Computed values

indium selenide (In3Se2) (space group R-3m, #166) / r2SCAN+rVV10 / cell volume per atom 26 Å3/atom
sodium copper gallium oxide (Na2CuGaO4) (space group P2/m, #10) / r2SCAN+U / cell volume per atom 11 Å3/atom
Sr2P2Se6 (space group P21/c, #14) / r2SCAN+rVV10 / cell volume per atom 27 Å3/atom; vs experimental value: volume = 26.68 Å³/atom (diffraction)
chekhovichite (Bi2Te2O5(TeO3)2) / HSE06 / cell volume per atom 16 Å3/atom; vs experimental value: volume = 15.40 Å³/atom (diffraction)
ZnInGeAs3 (space group I-42d, #122) / r²SCAN / cell volume per atom 25 Å3/atom
Te2Se3Br (space group P-1) / r2SCAN+rVV10 / cell volume per atom 32 Å3/atom
Th-Mg compound ThMg (space group Pm-3m, #221) / r²SCAN / cell volume per atom 29 Å3/atom
SiSe (silicon monoselenide) (space group Pnma, #62) / r2SCAN+rVV10 / cell volume per atom 22 Å3/atom
scandium tin nitride (Sc4SnN3) (space group P63/mmc, #194) / r²SCAN / cell volume per atom 14 Å3/atom
Ca-Bi compound CaBi3 (space group Pm-3m, #221) / r2SCAN+rVV10 / cell volume per atom 30 Å3/atom
manganese vanadium oxide (Mn2VO5) (space group Pnma, #62) / r2SCAN+U / cell volume per atom 12 Å3/atom
cobalt manganese vanadium oxide (CoMnV4O12) (space group C2/m, #12) / r2SCAN+U / cell volume per atom 11 Å3/atom